Simulation summary

Q: What does r²SCAN give for brannerite-type zinc metavanadate (under biaxial strain of +3% in the (010) plane, other dimensions fixed)?
A: The theoretical band gap is 2.59 eV.
In experiments on unstrained ZnV2O6 (C2/m), the band gap is 2.09 eV (powder, diffuse reflectance).

Task: estimate the rigid-ion Morse (force field) result for rutile tin(IV) oxide (under uniaxial strain of +0.8% in the [110] direction).
Answer: energy relative to the unstrained cell 0.909 meV/atom and uniaxial stress, positive in tension 3.019 GPa

Q: What does OFR2 give for Zr2Nb3CrN6 [P3m1]?
A: The density of states within about 0.4 eV of the Fermi level is 0.404 states/eV per atom, the spin polarisation near the Fermi level is -5.79 % and the largest spin moment on one atom is 2.283 μB.

Task: estimate the r2SCAN+D3(BJ) result for C2H5N7O4 [P21/c] (P = 1 GPa).
Answer: volume 8.8 Å³/atom
In experiments on C2H5N7O4 (P21/c) at ambient pressure, the volume is 9.37 Å³/atom (153 K, diffraction).

Task: estimate the r²SCAN result for wurtzite CdTe [P63mc] (+4.5% shear strain between [0001] and [11-20]).
Answer: hole mass (harmonic mean over directions) 0.261 m_e, energy relative to the unstrained cell 2.596 meV/atom and shear stress 0.519 GPa
In the lab, unstrained CdTe (F-43m) shows a hole mass of 0.63 m_e.

Task: estimate the r²SCAN result for Pd2Au5AgHg [P-1] (P-1 order with 100% unlike pairs).
Answer: density 16.09 g/cm³, mean distance to the nearest neighbour 2.853 Å, lattice constant a 5.035 Å, lattice constant b 7.655 Å and lattice constant c 8.729 Å

Q: What does r²SCAN give for WAg2Ni2 [C2/m]?
A: The longest distance from W to its first shell of neighbours is 3.034 Å.

Q: What does MACE-MPA-0 (machine-learned potential) give for W2Co3Ni3 [R32]?
A: The lowest optical phonon at the zone centre (negative if imaginary) is 70.80 cm⁻¹.